DFT results

## In₃AlBi₄ (space group Pm, no. 6)
optB88-vdW results
density of states within about 0.2 eV of the Fermi level: 0.057 states/eV per atom

## Ta₂W₂Cu (space group I4/mmm, no. 139)
optB88-vdW results
density of states within about 0.2 eV of the Fermi level: 0.626 states/eV per atom

## HfN (space group P-62m)
hybrid DFT (HSE06) results
density of states within about 0.2 eV of the Fermi level: 0.312 states/eV per atom

## Sc2Pt3Al (space group R-3m)
hybrid DFT (HSE06) results
density of states within about 0.2 eV of the Fermi level: 0.379 states/eV per atom

## ScAlSn (space group Cmcm, no. 63)
DFT (r2SCAN) results
density of states within about 0.2 eV of the Fermi level: 0.379 states/eV per atom
Drude plasma energy (mean over directions): 4.046 eV
resistivity times mean free path, ρλ (mean over directions): 19.11 10⁻¹⁶ Ω m²

## BaCu₄As₂ (space group Cmmm, no. 65)
optB86b-vdW results
density of states within about 0.2 eV of the Fermi level: 0.384 states/eV per atom

## Pb2Si3 (space group R-3m), on the lattice of Sn2Si3
PBEsol+SOC results
density of states within about 0.2 eV of the Fermi level: 0.096 states/eV per atom

## PdSn₂ (space group Fm3̄m, no. 225), ε = +3% along [001], all other strain components zero
MS0 results
density of states within about 0.2 eV of the Fermi level: 0.362 states/eV per atom
mean Fermi velocity: 9.785 10⁵ m/s
energy relative to the unstrained cell: 8.141 meV/atom
uniaxial stress, positive in tension: 3.686 GPa

## antiperovskite Mn3ZnN (space group Pm-3m)
MS2 results
density of states within about 0.2 eV of the Fermi level: 0.454 states/eV per atom
spin polarisation near the Fermi level: -39.54 %
largest spin moment on one atom: 3.254 μB
experiment: ordered moment 0.617 μB (cubic, for Mn, 4.2 K, Mn I site)

## SnGe3C2 (space group Cm)
mBEEF results
density of states within about 0.2 eV of the Fermi level: 0.288 states/eV per atom

## ScRuZn₂ (space group I4/mmm, no. 139)
HSEsol results
density of states within about 0.2 eV of the Fermi level: 0.276 states/eV per atom
mean Fermi velocity: 7.657 10⁵ m/s

## W3N (space group P6322)
DFT (r2SCAN) results
density of states within about 0.2 eV of the Fermi level: 0.480 states/eV per atom

## Nb₃Mo₃RuRh (space group Pmm2, no. 25)
hybrid DFT (HSE06) results
density of states within about 0.2 eV of the Fermi level: 0.759 states/eV per atom

## PtAu2 (space group Cmcm)
DFT (r2SCAN) results
density of states within about 0.2 eV of the Fermi level: 0.335 states/eV per atom
Drude plasma energy (mean over directions): 5.813 eV
resistivity times mean free path, ρλ (mean over directions): 12.61 10⁻¹⁶ Ω m²

## Ta₂NbV₃C₃ (space group P3m1, no. 156)
DFT (r2SCAN) results
remark: doubtful: the average over energy may be far from the value at the Fermi level itself, and can even change the other way
density of states within about 0.2 eV of the Fermi level: 0.346 states/eV per atom

## CaCu2In (space group Fm-3m)
optB88-vdW results
density of states within about 0.2 eV of the Fermi level: 0.464 states/eV per atom
mean Fermi velocity: 7.389 10⁵ m/s

## TiZrNi (space group I4mm, no. 107)
vdW-DF3-opt2 results
density of states within about 0.2 eV of the Fermi level: 1.115 states/eV per atom
mean Fermi velocity: 2.446 10⁵ m/s

## CsCl-type iron monosilicide, at 6 GPa
DFT-PBEsol results
density of states within about 0.2 eV of the Fermi level: 0.363 states/eV per atom
mean Fermi velocity: 1.923 10⁵ m/s
shear modulus (Hill average): 138.4 GPa
Young's modulus (Hill average): 357.8 GPa
elastic constant C11: 504.7 GPa
elastic constant C12: 179.4 GPa
experiment: FeSi (P213) at ambient pressure: shear modulus 116.5 GPa (ultrasonic interferometry with synchrotron X-rays), Young's modulus 312 GPa (polycrystal, 273 K, flexural resonance)

## Co₇In (space group Fm3̄m, no. 225), lattice fixed to that of Rh₇In
DFT (r2SCAN) results
density of states within about 0.2 eV of the Fermi level: 1.041 states/eV per atom
spin polarisation near the Fermi level: -67.96 %
largest spin moment on one atom: 2.047 μB

## rock-salt scandium monoselenide
MS-PBEl results
density of states within about 0.2 eV of the Fermi level: 0.608 states/eV per atom
mean Fermi velocity: 6.680 10⁵ m/s
energy relative to the P63/mmc structure: 38.22 meV/atom

## NiCo (space group Pm3̄m, no. 221)
mBEEF results
density of states within about 0.2 eV of the Fermi level: 0.965 states/eV per atom
mean Fermi velocity: 3.924 10⁵ m/s
spin polarisation near the Fermi level: -68.28 %
largest spin moment on one atom: 1.997 μB
experiment: NiCo (alloy, Fm-3m): ordered moment 1.8 μB (for Co, neutron diffuse scattering)

## TiTaMnNi (space group F4̄3m, no. 216), biaxially strained by +1% in the (001) plane, cell otherwise fixed
hybrid DFT (HSE06) results
density of states within about 0.2 eV of the Fermi level: 0.861 states/eV per atom
mean Fermi velocity: 3.372 10⁵ m/s
energy relative to the unstrained cell: 3.749 meV/atom
mean in-plane stress, positive in tension: 4.400 GPa

## NbMoN (space group P31m, no. 157)
vdW-DF-cx results
density of states within about 0.2 eV of the Fermi level: 0.638 states/eV per atom

## Sc3Cu4Si2 (space group P-62m), on the lattice of Sc3Zn4Si2
hybrid DFT (HSE06) results
density of states within about 0.2 eV of the Fermi level: 0.414 states/eV per atom